formula & space group & functional & remark & result & observed \\
\hline
Cl$_{2}$FHK$_{4}$ & P2/m & r²SCAN+rVV10 shifted to the HSE06 gap & - & direct absorption onset at α = 1 μm⁻¹ 5.68 eV; computed E$_{onset}$ − E$_{g}$ 0.32 eV; direct absorption onset at α = 10 μm⁻¹ 5.84 eV; direct-transition absorption coefficient α(589 nm) 0.00 per μm; ideal solar cell efficiency η (thickness L = 0.5 μm, direct absorption) 0.0 % & - \\
At$_{3}$Ba$_{6}$Bi$_{2}$Sb & C2/m & r²SCAN+rVV10 & - & minimum Ba–Sb interatomic distance 3.43 Å; minimum Ba–Bi interatomic distance 3.47 Å; minimum Ba–At interatomic distance 3.78 Å & - \\
CrCs$_{2}$CuS$_{4}$ & C2/c & r²SCAN+rVV10 & - & minimum Cr–S interatomic distance 2.14 Å; minimum Cu–S interatomic distance 2.26 Å; minimum Cs–S interatomic distance 3.41 Å & - \\
Pd$_{4}$Rh & R-3m & DFT-r2SCAN & - & normalized volume derivative of the magnetic moment, (V/M)(dM/dV) 2.03; modulus of hydrostatic compression 188 GPa & - \\
B$_{3}$Ir$_{3}$Sc & P6$_{3}$/m & DFT-r2SCAN & metallic, and in good metals electrons carry most of the heat & Pugh's ratio B/G 2.40; compressional wave velocity 4.73 km/s; shear wave velocity 2.45 km/s; Debye-averaged speed of sound 2.74 km/s; Θ$_{D}$ 355 K; minimal lattice thermal conductivity (k$_{min}$) 1.0 W/(m·K) & - \\
Rh3BiH & Pm-3m & DFT-r2SCAN & - & spectral reflectance R(λ) at 450 nm 67 %; spectral reflectance R(λ) at 550 nm 73 %; spectral reflectance R(λ) at 633 nm 68 %; spectral reflectance R(λ) at 650 nm 67 % & - \\
AgF$_{5}$Hf & Immm & DFT-r2SCAN & - & energy above the convex hull 86 meV atom⁻¹; cohesive energy of the solid 5.13 eV per atom; crystallographic density D$_{x}$ 5.11 g cm⁻³; E$_{form}$ (SOC) -3.181 eV per atom & - \\
ScIr2Si4 & Pnma & DFT-r2SCAN & - & Drude plasma energy ħΩ_p 3.22 eV; root mean square (RMS) electron velocity on the Fermi surface 5.44 ×10⁵ m/s; figure of merit ρ$_{0λ}$ 27.0 ×10⁻¹⁶ Ω m²; lowest plasma frequency ω$_{p}$ 1.77 eV; maximum plasma frequency 4.67 eV; resistivity × MFP along the best axis 13.2 ×10⁻¹⁶ Ω m² & - \\
LuO(NO3) & Aem2 & r²SCAN+rVV10 & - & elastic shear modulus 31.8 GPa; modulus of elasticity 78.3 GPa; Poisson's ratio (μ) 0.23; crystallographic density D$_{x}$ 6.05 g cm⁻³; modulus of hydrostatic compression 34.3 GPa; elastic anisotropy (universal index) 2.6 & - \\
In$_{3}$RhSc$_{12}$ & P4/mmm & DFT-r2SCAN & - & D(E$_{F}$) 0.75 per eV per atom & - \\
ScZn$_{3}$ & Fm-3m & DFT-r2SCAN & - & reflection dip wavelength λ$_{dip}$ 540 nm; reflectance at the dip minimum 47 % & - \\
C$_{9}$H$_{14}$BrNO & Cc & r²SCAN+rVV10 shifted to the HSE06 gap & - & direct absorption onset at α = 1 μm⁻¹ 4.70 eV; computed E$_{onset}$ − E$_{g}$ 0.06 eV; direct absorption onset at α = 10 μm⁻¹ 4.73 eV; direct-transition absorption coefficient α(589 nm) 0.00 per μm; ideal solar cell efficiency η (thickness L = 0.5 μm, direct absorption) 0.0 % & - \\
Ni$_{3}$Sc$_{3}$Si & C2/m & DFT-r2SCAN & - & atomic volume 16.0 A^3/atom & - \\
NbTiZr$_{6}$ & I4/mmm & DFT-r2SCAN & - & electric field gradient V$_{zz}$ at Ti 1.45 ×10²¹ V/m²; (V$_{xx}$ − V$_{yy}$)/V$_{zz}$ at the Ti site 0.00; size of the Ti NMR quadrupolar coupling C$_{Q}$ 8.66 MHz; highest-frequency Ti NQR line 1.86 MHz; electric field gradient V$_{zz}$ at Nb 4.19 ×10²¹ V/m²; (V$_{xx}$ − V$_{yy}$)/V$_{zz}$ at the Nb site 0.00 & - \\
Y2Pd9Zn & P4/mmm & DFT-r2SCAN & - & Drude plasma energy ħΩ_p 3.43 eV; root mean square (RMS) electron velocity on the Fermi surface 3.01 ×10⁵ m/s; figure of merit ρ$_{0λ}$ 15.7 ×10⁻¹⁶ Ω m²; lowest plasma frequency ω$_{p}$ 2.59 eV; maximum plasma frequency 3.79 eV; resistivity × MFP along the best axis 13.8 ×10⁻¹⁶ Ω m² & - \\
P$_{4}$Sr$_{3}$ & Fdd2 & DFT-HSE06 & - & computed energy gap 1.49 eV & - \\
C$_{20}$H$_{16}$Br$_{2}$Fe$_{2}$ & P2$_{1}$/c & r²SCAN+rVV10 & - & occupied Br 4p band center relative to the valence band maximum -3.50 eV & - \\
Fe$_{2}$SnTa & Fm-3m & DFT-r2SCAN & - & elastic tensor component C$_{11}$ 272 GPa; elastic tensor component C$_{12}$ 116 GPa; elastic tensor component C$_{44}$ 115 GPa & - \\
MoSb$_{4}$V & Cm & DFT-r2SCAN & - & electric field gradient V$_{zz}$ at V 2.97 ×10²¹ V/m²; (V$_{xx}$ − V$_{yy}$)/V$_{zz}$ at the V site 0.98; size of the V NMR quadrupolar coupling C$_{Q}$ 3.73 MHz; highest-frequency V NQR line 0.716 MHz; electric field gradient V$_{zz}$ at Mo 6.18 ×10²¹ V/m²; (V$_{xx}$ − V$_{yy}$)/V$_{zz}$ at the Mo site 1 & - \\
K3PaS8 & I-42m & r²SCAN+rVV10 & - & electron DOS effective mass 18 m₀; N$_{C}$ (300 K) 1.9e+21 per cm³; energy separation between the two lowest conduction bands 0.00 eV; m$_{h}$* 1.4 m₀; hole DOS mass m$_{dh}$ 2.2 m₀; hole effective density of states (Nv) at 300 K 8.2e+19 per cm³ & - \\
BiGaNSc$_{4}$ & Cmcm & DFT-r2SCAN & - & atomic volume 19.9 A^3/atom & - \\
Ni$_{6}$PdPt$_{12}$ & R-3 & DFT-r2SCAN & - & magnitude of m$_{s}$(Ni) with SOC 1.00 Bohr magnetons; magnitude of m$_{s}$(Pd) with SOC 0.15 Bohr magnetons; magnitude of m$_{s}$(Pt) with SOC 0.29 Bohr magnetons; total spin magnetic moment with spin-orbit coupling 9.13 μB per formula unit & - \\
ScTi$_{2}$W & P4/mmm & DFT-r2SCAN & - & size of the Ti NMR quadrupolar coupling C$_{Q}$ 9.45 MHz; highest-frequency Ti NQR line 2.03 MHz; electric field gradient V$_{zz}$ at W 14.5 ×10²¹ V/m²; (V$_{xx}$ − V$_{yy}$)/V$_{zz}$ at the W site 0.00 & - \\
C14H14N2Na2O5 & Pc & r²SCAN+rVV10 & - & minimum O–H interatomic distance 0.98 Å; minimum N–H interatomic distance 1.01 Å; minimum C–H interatomic distance 1.08 Å; minimum C–O interatomic distance 1.27 Å; minimum C–N interatomic distance 1.37 Å; closest C–C contact distance 1.38 Å & - \\
Cu$_{4}$Er$_{3}$Ge$_{4}$ & Immm & DFT-r2SCAN & - & bulk resistivity times mean free path along the axis where the product is largest 46.4 ×10⁻¹⁶ Ω m² & - \\
Co$_{3}$Fe$_{2}$ & I4/mmm & DFT-r2SCAN & - & interband part of Im ε(ω) at a photon energy of 0.5 eV 24; interband part of Im ε(ω) at a photon energy of 0.75 eV 16; interband part of Im ε(ω) at a photon energy of 1 eV 24; interband part of Im ε(ω) at a photon energy of 1.25 eV 21; interband part of Im ε(ω) at a photon energy of 1.5 eV 15; interband part of Im ε(ω) at a photon energy of 2 eV 15 & - \\
ThSb2 & P4/nmm & r²SCAN+rVV10 & - & atomic volume 29.5 A^3/atom & volume = 28.97 Å³/atom (diffraction) \\
Ag$_{2}$GaInSr & Imm2 & DFT-r2SCAN & - & average Bader volume of Sr 20.4 Å^3; average Bader volume of Ag 25.1 Å^3; average Bader volume of In 25.3 Å^3; average Bader volume of Ga 22.2 Å^3 & - \\
Pa(HPO3)2 & P-3m1 & DFT-HSE06 & - & highest Pa on-site moment magnitude within atom-centered spheres 0.81 Bohr magnetons & - \\
CeCuIn & P-62m & DFT-r2SCAN & - & average Ce Bader charge 1.29 e; average Cu Bader charge -0.86 e; average In Bader charge -0.43 e & - \\
BaPd4SnAs2 & P4/mmm & DFT-r2SCAN & - & Ba 5d partial density of states at the Fermi level per eV per Ba atom 0.31; Pd 4d partial density of states at the Fermi level per eV per Pd atom 0.37; Sn 5s partial density of states at the Fermi level per eV per Sn atom 0.064; Sn 5p partial density of states at the Fermi level per eV per Sn atom 0.52; As 4s partial density of states at the Fermi level per eV per As atom 0.054; As 4p partial density of states at the Fermi level per eV per As atom 0.51 & - \\
La12Ni6P & Im-3 & DFT-r2SCAN & - & real permittivity ε′ at 633 nm -3.8; Im(ε) at 633 nm 16 & - \\